DFT results

1. K3AlF6 in Fm-3m, -2% biaxial strain in the (001) plane: r2SCAN meta-GGA cell volume per atom 15.1 Å³/atom
2. GaAl3As2P2 in Pm: LAK cell volume per atom 22.2 Å³/atom
3. TaZnAl2 in I-4m2: SevenNet-l3i5 (machine-learned potential) cell volume per atom 15.7 Å³/atom
4. Li4SiGeS6 in Cm, -1.5% biaxial strain in the (001) plane: SOGGA cell volume per atom 18.8 Å³/atom
5. TaRu5Si4 in P4/mmm: HSE06 hybrid DFT cell volume per atom 12.8 Å³/atom
6. TaCo in P2_1/m: DFT (PBEsol) (remark: doubtful: it relaxed to a cell whose proportions differ from the given one's by over 8%) cell volume per atom 13.9 Å³/atom
7. V4Fe4Zn3Cu in I4mm: DFT (PBEsol) cell volume per atom 11.9 Å³/atom
8. anti-rutile dititanium nitride, -2.4% biaxial strain in the (100) plane: SG4 cell volume per atom 11.8 Å³/atom [experiment: unstrained Ti2N (P42/mnm): volume = 12.37 Å³/atom (diffraction)]
9. Rh2Co3 in I4/mmm, at 6 GPa: DFT (PBEsol) cell volume per atom 11.5 Å³/atom
10. Pb2MgCdSn2Se6 in C2: PET-OMat-S (machine-learned potential) cell volume per atom 26.9 Å³/atom
11. LaNi2S4 in I4_1/a, spins alternating (110) planes: r2SCAN meta-GGA (remark: doubtful) cell volume per atom 19.0 Å³/atom
12. NaAlSiO4 in I-4, I-4 order with 100% unlike pairs: SevenNet-l3i5 (machine-learned potential) cell volume per atom 13.8 Å³/atom [experiment: NaAlSiO4 (P32): volume = 13.44 Å³/atom (300 K, diffraction)]
13. Ir7Ag in Fm-3m: DFT (PBEsol) cell volume per atom 14.3 Å³/atom
14. SrCd2As2 in P-3m1, +0.8% uniaxial strain along [0001]: DFT-LDA cell volume per atom 24.3 Å³/atom
15. YWO4 in Cmmm: SevenNet-l3i5 (machine-learned potential) cell volume per atom 13.6 Å³/atom
16. InAl2GaP3Sb in Pm: PET-OMat-S (machine-learned potential) cell volume per atom 24.4 Å³/atom
17. CdI2-type zirconium(IV) telluride, +2% uniaxial strain along [11-20]: rev-vdW-DF2 cell volume per atom 30.2 Å³/atom
18. H8NC3Cl in P2_1/c, -1.2% uniaxial strain along [010]: r2SCAN+D3(BJ)-ATM cell volume per atom 9.2 Å³/atom [experiment: unstrained H8NC3Cl (P21/c): volume = 9.43 Å³/atom (293 K, diffraction)]
19. Y9ZnGa2 in Cmmm: DFT (PBEsol) cell volume per atom 26.6 Å³/atom
20. PtTaS2Te2 in P3m1: vdW-DF2 cell volume per atom 26.5 Å³/atom
21. Fe5Ga3 in Cmmm: PET-OMat-S (machine-learned potential) (remark: doubtful: it relaxed to a cell whose proportions differ from the given one's by over 8%) cell volume per atom 12.4 Å³/atom
22. aluminium: TPSS cell volume per atom 16.1 Å³/atom [experiment: volume = 16.60 Å³/atom (diffraction)]
23. argentic fluoride in Cmce: r2SCAN+D3(BJ) cell volume per atom 13.8 Å³/atom [experiment: AgF2 (Pbca): volume = 13.80 Å³/atom (diffraction)]
24. CdClI in C2/m: r2SCAN+rVV10 cell volume per atom 30.5 Å³/atom
25. SeTe in C2/m, +2% biaxial strain in the (001) plane: r2SCAN+D3(BJ) cell volume per atom 30.7 Å³/atom
26. YbRuO3 in Pnma: DFT (PBEsol) cell volume per atom 11.0 Å³/atom
27. Hf6Sb2As in P-62m: HSE06 hybrid DFT cell volume per atom 20.9 Å³/atom
28. Ru4PtNi in Cm, Cm order with 50% unlike pairs: r2SCAN meta-GGA cell volume per atom 13.4 Å³/atom
29. Pb2SnS3 in Pmmn: PET-OMAD-S (machine-learned potential) cell volume per atom 25.1 Å³/atom
30. RbLuTe2 in P6_3/mmc: r2SCAN meta-GGA cell volume per atom 36.3 Å³/atom
31. CaAg6Ga2 in P4/mmm: r2SCAN meta-GGA cell volume per atom 18.9 Å³/atom
32. Ti4C3O in R-3m: BEEF-vdW cell volume per atom 10.2 Å³/atom